| formula | space group | system | theory | result | expt. |
|---|---|---|---|---|---|
| (011) orthorhombic WP surface | - | - | PBE | surface energy σ 1.59 J/m² | - |
| hexagonal NdPt2H2 | P6/mmm | - | r2SCAN | crystallographic density Dx 12.95 g/cm^3; decomposition energy ΔEd (compound minus competing phases) 53 meV atom⁻¹; electronic density of states at the Fermi level N(EF) 0.48 per eV per atom | - |
| (111) B2 ScPd surface | - | - | PBE | vacuum work function 3.43 eV | - |
| rhombohedral KAgBr3 | R-3c | - | r2SCAN+rVV10 | formation energy -1.00 eV atom⁻¹ | - |
| rhombohedral BaInSiH | R-3m | - | r2SCAN+rVV10 | formation energy -0.40 eV atom⁻¹ | - |
| tetragonal InPaO4 | P4/mmm | - | r2SCAN | calculated band gap 2.42 eV | - |
| monoclinic Cu2SiS3 | - | - | r2SCAN+rVV10 | formation energy -0.56 eV atom⁻¹ | - |
| Be-doped BP (10^17 cm⁻³) grown at 1100 °C with an anion share of 0.5 | - | - | HSE with 25% exact exchange (33% in cubic BN) | log₁₀(p/cm⁻³) 16.92 | - |
| orthorhombic Sr2Sn | Pnma | - | r2SCAN | crystallographic density Dx 4.25 g/cm^3; decomposition energy ΔEd (compound minus competing phases) -66 meV atom⁻¹; E_coh 3.04 eV atom⁻¹ | density = 4.29 g/cm³ (NiSiTi type, X-ray diffraction) |
| SiC: 4H-SiC with 2 C and 3 O added, in charge state −1, structure c03971 | - | - | r2SCAN | energy referenced to the starting point 0.50 eV | - |
| cristobalite-type PON | I2_12_12_1 | - | PBEsol | crystallographic density Dx 2.68 g/cm^3 | - |
| monoclinic K4Ti2(PO4)F9 | P2_1/c | - | DD-r2SCANH | calculated band gap 7.83 eV | - |
| hexagonal W2MoC3 | P-62m | - | r2SCAN | volume per atom 10.4 Å³/atom | - |
| orthorhombic K2ZnSi2O6 | C222_1 | - | r2SCAN+U, scaled to measurement | r2SCAN+U-derived photon energy of Mn(II) emission 2.34 eV | - |
| tetragonal NaThHf2Pd5 | P4/nmm | - | r2SCAN+rVV10 | volume per atom 19.6 Å³/atom | - |
| (001) tetragonal TlIF4 surface | P4/m | against: CdTe | r2SCAN+rVV10 | semilocal IP 5.69 eV; EA (semi-local DFT) 2.91 eV | - |
| (10-10) hexagonal Ni2BiSb surface | P-6m2 | - | RPBE | H adsorption energy (RPBE) -0.26 eV; ΔE_CH3* (RPBE) 1.02 eV; DFT-RPBE adsorption energy of atomic hydrogen minus that of CH3 -1.27 eV | - |
| monoclinic TaSI2 | C2/m | - | HSE06+D3 | volume per atom 29.8 Å³/atom | - |
| orthorhombic RhGeTe | Pbca | - | r2SCAN+rVV10 | crystallographic density Dx 8.55 g/cm^3; decomposition energy ΔEd (compound minus competing phases) -106 meV atom⁻¹; E_coh 4.67 eV atom⁻¹ | - |
| CsLi3Pt6 | P-62m | - | r2SCAN | formation energy -0.53 eV atom⁻¹ | - |
| tetragonal KNa2CuO2 | I4mm | - | r2SCAN+rVV10 | total magnetic moment per atom 0.00 μB/atom | - |
| tetragonal Th3Ge2 | P4/mbm | - | r2SCAN | volume per atom 26.6 Å³/atom | volume = 26.51 Å³/atom (diffraction) |
| hexagonal ThIr3Sn2 | P6/mmm | - | r2SCAN+rVV10 | total magnetic moment per atom 0.00 μB/atom | - |
| tiemannite (HgSe) | - | - | PBE | formation energy -0.22 eV atom⁻¹ | formation enthalpy = -46 kJ/mol (298 K, thermochemical tables) |